Simulation summary

compound	space group	case	functional	remark	E_form [eV/atom]	experiment
Pb5Sn5S6Te4	Cm	-	PBEsol	-	-0.4	-
Ni2SeTe	-	free-standing 2D crystal	optB88-vdW	-	0.0	-
TiAgCoAl	Pmmm	-	PBEsol	-	-0.1	-
Sc2PdIn	F-43m	-	MACE-MPA-0 (machine-learned potential)	-	-0.5	-
manganese monosilicide	F-43m	-	PBEsol	doubtful: it includes the strain energy of another functional's geometry	0.9	MnSi (P213): formation enthalpy = -58.62 kJ/mol
HfZrTi2O8	P2	-	LDA	doubtful: it includes the strain energy of another functional's geometry	-3.6	-
MgCdPb2O4	Pm	-	MACE-MPA-0 (machine-learned potential)	-	-1.5	-
ZrHfO4	P-4m2	-	PBEsol	doubtful: it includes the strain energy of another functional's geometry	-3.6	-
LuSc2AlN4	I-4m2	-	r2SCAN	-	-1.8	-
CdI2-type germanium(IV) sulfide	-	-	LDA	-	-0.4	GeS2 (phase not stated): formation enthalpy = -125.4 kJ/mol, or -0.4332 eV/atom (298 K)
Na2PbNP	P4/mmm	-	PET-OMat-S (machine-learned potential)	-	0.3	-
ThPdSn	F-43m	-	r2SCAN	-	-1.0	-
Ge3Si3N8	P-6	-	PBE	-	-0.6	-
CaSnO2	P4mm	-	PBE+D3(BJ)	-	-2.1	-
Cs4PtPdF12	R-3m	-	PBEsol	doubtful: it includes the strain energy of another functional's geometry	-2.2	-
Si2CGe	P-4m2	-	PET-OMAD-S (machine-learned potential)	-	0.2	-
FeCoPtNi	Pmmm	-	LDA	-	-0.1	-
CuZnO2	P4mm	-	r2SCAN+rVV10	-	-0.9	-
TaSiC2	Pm	-	r2SCAN	doubtful: it includes the strain energy of another functional's geometry	0.0	-
HfVNb2N4	P2/m	-	PET-OMat-S (machine-learned potential)	-	-1.2	-
β-indium monoselenide	-	-	LDA	doubtful: it includes the strain energy of another functional's geometry	-0.5	InSe (R3m): formation enthalpy = -118 kJ/mol (at 298 K)
RuFe2Pt	P4/mmm	-	SCAN	not the ground state; doubtful: it includes the strain energy of another functional's geometry	-0.1	-
Fe3SO6	R3	-	PBEsol	-	-1.0	-
Re3MoS5Se3	Pm	-	PBE+D3(BJ)	-	-0.5	-
HfTlAlP2	P-4m2	-	PET-OMAD-S (machine-learned potential)	-	-0.2	-
Ta3C2	P63/mmc	-	PBE	-	-0.4	-
Sn2Si3C4Ge	Cm	-	r2SCAN	-	0.4	-
In2GaAs3	Imm2	-	r2SCAN	doubtful: it includes the strain energy of another functional's geometry	-0.4	-
CrMnO4	Cmmm	-	PBEsol	-	-1.9	-
Ga2AlPAs2	I-4m2	-	PBE+D3(BJ)	doubtful: it includes the strain energy of another functional's geometry	-0.4	-
Zr5Sn3	P63/mcm	-	PW91	-	-0.5	formation enthalpy = -570 kJ/mol
Cd4Hg4Te7Se	P3m1	-	PET-OMat-S (machine-learned potential)	-	-0.3	-